DFT results

fluorite-type PtSn₂ / DFT-r2SCAN / average volume per atom 22.7 Å3/atom [lab value: volume = 22.25 Å³/atom (diffraction)]